Computed values

PET-OMat-S (machine-learned potential) gives the (11-20) face of VGe2Sb (R3m) (5.4 Å thick film) a specific surface energy of 0.6 J m-2.
DFT (LDA) predicts that the Se(S)⁰ defect (site 1 of 2) in Mo2S2SeTe (P3m1) (24-atom simulation cell, -3% equibiaxial strain parallel to (0001)) has a theoretical largest energy gap near the Fermi level of 0.456 eV and a theoretical energy separation between the highest filled and lowest empty states of 0.456 eV.
MACE-MPA-0 (machine-learned potential) predicts that the (110) face of GaAs (4.0 Å thick film) has a specific surface energy of 0.5 J m-2. Experiment gives it a surface energy of 0.86 J/m² (zinc-blende, (110) face).
PBE+D3(BJ) gives S (P3121) a V/N of 24 Å³/atom. Experimentally, S (Fddd) has a volume of 26.15 Å³/atom (293 K, diffraction).
DFT-PBE predicts that the (11-20) face of Si2CGe (P3m1) (7.1 Å thick film) has a theoretical minimum direct band gap of 0.403 eV.
MACE-MPA-0 (machine-learned potential) gives CuNbO3 (R-3c) an E_form of -1.9 eV per atom.
DFT-PBE predicts that the (11-20) surface of A-type Y2O3 (P-3m1) (9.2 Å film) has a valence band maximum below the vacuum level of 4.2 eV.
DFT-r2SCAN predicts that the (10-10) face of LiAuSn2 (P-3m1) (7.5 Å thick film) has a work function of 3.6 eV.
DFT-PBEsol predicts that the (10-10) face of epsilon-TaN (P-62m) (12.0 Å thick film) has a work function of 4.4 eV. In the lab, TaN (phase not stated) shows a work function of 4.3 eV (film, approximate, gate metal).
DFT-PBEsol predicts that In2Al3GaN6 (P1) has a static εr of 11.
DFT-r2SCAN gives the Ge(Al) defect in a sheet of AlS (1 out of 18) a work function of 3.9 eV.
DFT-PBEsol gives Nb substituting for Mo in 2H-MoS2 (P63/mmc) (1 in 8) (remark: doubtful: it includes the strain energy of another functional's geometry) a substitutional energy of -0.5 eV.
DFT-PBE predicts that a 2D sheet of MoOS (P4/nmm) (2-layer-thick film) has a D(E) averaged from about 0.2 eV below to about 0.2 eV above EF of 0.556 states/eV per atom.
SCAN gives a neutral Te vacancy (6-fold site) in a sheet of SnSb2Te4 (28-atom cell) (remark: doubtful) an electron affinity (EA) of 4.3 eV.
HSE06@PBE gives the (11-20) face of GeSi2 (P3m1) (slab thickness 5.9 Å, H-passivated) a theoretical minimum direct band gap of 2.157 eV.
MACE-MPA-0 (machine-learned potential) predicts that Mg2SnSiP4 (I-4) has a bulk modulus B of 77 GPa.
DFT-PBEsol predicts that the v(Al)⁰ defect (site 4 of 6) in Al3AsSb2 (P3m1) (supercell size: 36 atoms, reference: pure elements) (remark: doubtful) has a formation energy E_f of 2.1 eV.
DFT-PBE predicts that the Sb(Si) defect in cubic BaSi2 (P4132) (1 out of 16) has a substitutional energy of 0.0 eV.
PBE+D3(BJ) gives a sheet of WSTe (Cm) (1 layer) (remark: doubtful) a valence band maximum below the vacuum level of 4.7 eV.
SevenNet-l3i5+D3(BJ) (machine-learned potential) predicts that Ag8SO3 (F-43m) has a V/N of 20 Å³/atom.
revPBE predicts that the (111) surface of AuCd3 (Pm-3m) (4.9 Å film) has a work function of 3.9 eV.
rev-vdW-DF2 predicts that the (110) face of PdAu (Pm-3m) (6.8 Å thick film) (remark: doubtful: it includes the strain energy of another functional's geometry) has a specific surface energy of 1.5 J m-2.
DFT (LDA) predicts that Mg4SnPbO8 (F-43m) has an E_form of -2.3 eV per atom.
DFT-PBEsol gives Sr4Hf3ZrO12 (P4/m) a theoretical band-gap energy of 3.9 eV.
SevenNet-l3i5 (machine-learned potential) predicts that NbCo2Ni (P4/mmm) has a shear modulus (VRH average) of 60.13 GPa, a polycrystalline Young's modulus (Hill) of 166.0 GPa, a c11 of 298.5 GPa, a c12 of 179.4 GPa, a c13 of 206.1 GPa and a c33 of 312.3 GPa.
optB88-vdW predicts that the Sn(Al) defect in LaYAl2O6 (R32) (1 out of 8) has a net spin magnetic moment per cell of 1 Bohr magnetons and a highest spin moment of any atom of 0.320 Bohr magnetons.
rev-vdW-DF2 predicts that a 2D sheet of TiAsCl (P3m1) (3-layer-thick film) (remark: doubtful) has a valence band maximum below the vacuum level of 5.2 eV.
DFT-r2SCAN predicts that the v(Si)⁰ defect (site 2 of 4) in GeSi4C (P3m1) (24 atoms per supercell) has a largest host-atom relaxation distance of 0.240 Å.
DFT-PBEsol gives the (11-20) face of AlBNSb (P3m1) (6.8 Å thick film) a specific surface energy of 0.4 J m-2.
DFT-PBEsol predicts that the v(Al)⁰ defect in GaAl3N4 (P-43m) (supercell size: 32 atoms, reference: pure elements) has a formation energy E_f of 9.4 eV.
DFT (LDA) predicts that MoP (P-6m2) has an E_form of -0.8 eV per atom.
PBE+D3(BJ) predicts that a sheet of CuSnO2 (P4mm) (2 layers) (remark: doubtful: the k-mesh, or the interpolation on it, may be too coarse) has a cleavage energy Ecl of 0.4 J m-2.